Within r2SCAN meta-GGA, ZrPt5Zn4(110) (space group P4/mmm, no. 123) (6.1 Å film) is found to have a mean nearest-neighbor separation of 2.648 Å, a vertical distance between the film's topmost and bottommost nuclei of 4.959 Å and a smallest interatomic separation of 2.569 Å.

Within HSE06 hybrid DFT, the (111) surface of Y2FeGa6 (space group Fm-3m) (14.8 Å film) is found to have a theoretical band gap Eg of 0.00 eV.

BaAlSnH (space group P3m1, no. 156) was studied in HSE06 hybrid DFT, where its theoretical largest energy gap near the Fermi level equals 1.088 eV and its theoretical highest occupied to lowest unoccupied eigenvalue gap equals 1.088 eV.

Within HISS+SOC, a (010) slab of CaInBr3 (about 14 Å thick, with Li for the outermost In) is found to have an E_vac − E_VBM of 6.66 eV.

Measurements on AgGaTe2 (I-42d) find a band gap of 1.32 eV. Within HSE06 hybrid DFT, AgGaTe2 (silver gallium telluride) (space group I-42d, no. 122) is found to have a theoretical largest energy gap near the Fermi level of 1.262 eV and a theoretical highest occupied to lowest unoccupied eigenvalue gap of 1.262 eV.

Within HSE06 hybrid DFT, LaAs2 (lanthanum diarsenide) (space group P2_1/c, no. 14) is found to have a theoretical smallest valence-to-conduction band gap at the same k-point of 1.241 eV.

Within PET-OMat-S (machine-learned potential), Na3CrO4 (space group I-42m) is found to have a minimum optical phonon frequency ω_min at the Γ point (imaginary modes negative) of 122.0 cm⁻¹.

The Zr_Ta defect in Cr2Ta2C3 (space group P-1, no. 2) (1 in 10) was studied in r2SCAN meta-GGA, where its lattice parameter along the a axis equals 3.029 Å, its length of lattice vector b equals 5.168 Å, its unit-cell parameter c equals 5.401 Å, its avg. dopant–NN distance (5 neighbors) equals 2.270 Å and its volume change per atom equals 0.956 %.